Compound, Symmetry, Case, Method, Remark, Magnetic moment per atom [μB/atom], expt.
Ni4Pt5Rh, "P4/mmm, #123", -, SOGGA, -, 0.41, -
Ag6CuCo5, "Cmmm, #65", -, PBEsol, -, 0.72, -
Fe3Cr5Mn3Si5, "R3m, #160", -3% biaxial strain parallel to (0001), r2SCAN, doubtful, 0.06, -
WMn3O6, "R-3, #148", uniaxially strained by -1% along [11-20], HSE06, not the ground state, 1.50, -
Ni5Ba6O15, "R32, #155", +1% biaxial strain parallel to (10-10), HSE06, -, 0.08, -
NiZnO2, "Pmmm, #47", -, HSE06, -, 0.00, -
Mn2LaSr2O7, "I4mm, #107", ferromagnetic (110) planes stacked antiferromagnetically, r2SCAN, -, 0.00, -
LaCo2As2, I4/mmm, -, PBEsol, -, 0.33, "saturation moment per atom = 0.2 μB (single crystal, 2 K, magnetization against field)"
CoFe2Ge, "F-43m, #216", -, TASK, -, 1.60, "saturation moment per atom = 1.35 μB (polycrystal, 5 K, SQUID magnetometry at 5 T)"
Ni3Co, "P4/nmm, #129", -, r2SCAN, -, 1.00, "Co0.25Ni0.75 (alloy, Fm-3m): saturation moment per atom = 0.89 μB"
Co2SbAsO6, "Cmcm, #63", -, r2SCAN, -, 0.00, -
Ta2FeKO6, "Fm-3m, #225", -, MS2, not the ground state, 0.32, -